| crystal | symmetry | system | method | remark | computed band gap [eV] | lab value |
|---|---|---|---|---|---|---|
| V4FeIr5 | No. 123 | - | LDA | - | 0.00 | - |
| AgCu2SbSe4 | I-42m | - | HSE06 | doubtful | 0.44 | - |
| NpOSe | P4/nmm | +0.8% uniaxial strain along [100] | PBEsol | doubtful | 0.00 | - |
| SrPbCuO2F2 | No. 63 | - | r2SCAN-L | - | 0.00 | - |
| W2MoS4Te2 | No. 8 | [010] axis strained uniaxially by +1% | rev-vdW-DF2 | - | 0.73 | - |
| NbMoS2Se2 | R3m | at 3 GPa | r2SCAN+rVV10 | - | 0.00 | - |
| Na2ZnTiTe4 | No. 82 | - | HSE06 | - | 1.69 | - |
| MgAg2SnTe3Se | No. 8 | Cm-ordered, unlike-pair fraction 50% | HSE06 | - | 0.79 | - |
| infinite-layer SrCuO2 | - | [001] axis strained uniaxially by -1.5% | HISS | - | 0.00 | unstrained SrCuO2 (phase not stated): optical gap = 1.8 eV |
| Ta3Pt | No. 65 | pressurized to 8 GPa | PBEsol | - | 0.00 | Ta3Pt (A15, Pm-3n) at ambient pressure: band gap = 0 eV (a metal, no gap) |
| Hg2Mg5S4Se3 | R3m | +4.5% biaxial strain in the (11-20) plane | HSE06 | - | 0.85 | - |
| FeIn | No. 191 | uud spin arrangement | r2SCAN | - | 0.00 | - |
| As2SSe2 | No. 12 | pressurized to 0.5 GPa | GW (G₀W₀@HSE06) | - | 1.32 | As2SSe2 (amorphous) at ambient pressure: optical gap = 1.62 eV (298 K, photon energy where absorption coefficient is about 8 cm-1, optical transmission) |
| C3H9ISn | No. 11 | pressurized to 3 GPa | DD-r2SCANH | - | 5.53 | - |
| V8W | No. 139 | - | HSEsol | - | 0.00 | - |
| 2H-NbSe2 | - | [1-100] axis strained uniaxially by +4.5% | HISS | - | 0.00 | unstrained NbSe2 (P63/mmc): band gap = 0 eV (a metal, no gap) |
| MgCdHg2Se4 | No. 156 | P3m1-ordered, unlike-pair fraction 30% | M06-SX | - | 0.91 | - |
| Ga2AlN3 | No. 8 | Cm-ordered, unlike-pair fraction 50% | HSE06@PBE | - | 3.94 | Ga2AlN3 (alloy, P63mc): band gap = 4.09 eV (film, photoluminescence peak) |
| K6Na6BiAs3 | Cm | - | HSE06 | - | 0.50 | - |
| AgAlSiSe4 | No. 82 | - | HSE06 | - | 2.86 | - |
| LiAg2PCl6 | No. 146 | (0001)-plane biaxial strain: -2% | HSE06+D3 | - | 4.42 | - |
| WFe2AuN | P4/mmm | - | HSE06 | not the ground state | 0.00 | - |
| GaAlN2 | Pmm2 | - | HSE06 | - | 4.08 | - |
| TiNi5 | Cmmm | +0.75% biaxial strain in the (001) plane | HSE06 | - | 0.00 | - |